Crystal & Symmetry & Case & Method & Remark & Result & expt. \\
\hline
Ge2N2O & Cmc21 & - & DFT-LDA & doubtful: it includes the strain energy of another functional's geometry & formation energy -0.8 eV/atom & - \\
AgAlS2 & P3m1 & - & MACE-MPA-0+D3(BJ) (machine-learned potential) & - & lowest optical phonon at the zone centre (negative if imaginary) 41.88 cm⁻¹ & - \\
As$_{2}$Ga$_{3}$P & P3m1 & +0.5% [0001] uniaxial strain & DFT (PBEsol) & - & energy relative to the unstrained cell 0.173 meV/atom; uniaxial stress, positive in tension 0.706 GPa & - \\
2H-AlCuO$_{2}$ & P6$_{3}$/mmc & (11$\bar{2}$0)-plane biaxial strain: +2% & r2SCAN meta-GGA & - & volume 10 Å³/atom & unstrained AlCuO2 (P63/mmc): volume 9.99 Å³/atom (diffraction) \\
Se & P3221 & - & HSE06+D3 & - & calculated band gap 2.3 eV & Se (trigonal, P3121): band gap 1.87 eV \\
KBaSrO6I & R3 & - & DFT (PBEsol) & - & density 4.473 g/cm³; mean distance to the nearest neighbour 2.109 Å; lattice constant a 6.024 Å; lattice constant c 17.25 Å; mean distance from the K site to its 9 nearest neighbours 2.967 Å & - \\
O$_{4}$ScV & Cmcm & - & DFT (PBEsol) & - & volume 13 Å³/atom & O4ScV (I41/amd): volume 11.72 Å³/atom (diffraction) \\
HTi$_{2}$ & C2/m & - & DFT (PBEsol) & doubtful: it relaxed to a cell whose proportions differ from the given one's by over 8% & formation energy -0.3 eV/atom & - \\
GeTi$_{2}$ & I4/mmm & - & DFT (PBEsol) & - & resistivity times mean free path, ρλ (in the basal plane) 29.12 10⁻¹⁶ Ω m²; resistivity times mean free path, ρλ (along c) 14.39 10⁻¹⁶ Ω m² & - \\
GaIn$_{3}$P$_{2}$Sb$_{2}$ & C2 & - & evGW@r²SCAN & - & calculated smallest direct gap 0.945 eV & - \\
Al$_{3}$Ba$_{2}$InO$_{8}$ & P3 & - & r2SCAN meta-GGA & - & density 4.466 g/cm³; mean distance to the nearest neighbour 1.925 Å; lattice constant a 5.326 Å; lattice constant c 9.059 Å; mean distance from Al to its 4 nearest neighbours 1.753 Å; mean distance from In to its 4 nearest neighbours 2.025 Å & - \\
Pt2AgAu5 & I4/mmm & -2% uniaxial strain along [110] & DFT-LDA & - & density of states within about 0.2 eV of the Fermi level 0.434 states/eV per atom & - \\
IrPt$_{10}$Rh & C2/m & (001)-plane biaxial strain: +4.5% & DFT (PBEsol) & - & volume 15 Å³/atom & - \\
MgPtRhSc & F$\bar{4}$3m & - & HISS & - & Poisson's ratio (Hill average) 0.348 & - \\
AlCu$_{2}$Ti & P6$_{3}$/mmc & - & HSE06 hybrid DFT & doubtful: it includes the strain energy of another functional's geometry & formation energy -0.2 eV/atom & - \\
AtO$_{2}$Sb & Cmcm & (001)-plane biaxial strain: -2% & r²SCAN+D3(BJ) & without LO-TO splitting & highest zone-center phonon frequency 786 cm-1 & - \\
AlIn$_{2}$La & P4/mmm & - & vdW-DF2 & - & formation energy -0.3 eV/atom & - \\
Cd$_{2}$Se$_{5}$Zn$_{3}$ & R3m & constrained to the Mg$_{2}$Zn$_{3}$Se$_{5}$ lattice & HSE06 hybrid DFT & - & calculated band gap 1.9 eV & - \\
AlGa$_{4}$N$_{6}$Sc & P3m1 & - & HSE06+BSE & - & refractive index at 589 nm with excitons 2.406 & - \\
Mg2Ge2PSb3 & C2 & - & PET-OMAD-S (machine-learned potential) & - & formation energy -0.1 eV/atom & - \\
AuCu I & - & +1% [100] uniaxial strain & r2SCAN meta-GGA & doubtful & energy relative to the unstrained cell 0.406 meV/atom & - \\
RbCdIrBr6 & P312 & - & DFT-LDA & - & highest zone-centre vibration of the computed cell 238.3 cm⁻¹ & - \\
Ga$_{2}$InP$_{3}$ & I$\bar{4}$m2 & ε$_{biax}$ = +2.4% in the (001) plane, all other strains zero & DFT (PBEsol) & - & lowest optical phonon at the zone centre (negative if imaginary) 74.97 cm⁻¹ & - \\
GeHf$_{3}$O$_{8}$ & Pmmm & - & evGW@r²SCAN & - & calculated smallest direct gap 4.079 eV & - \\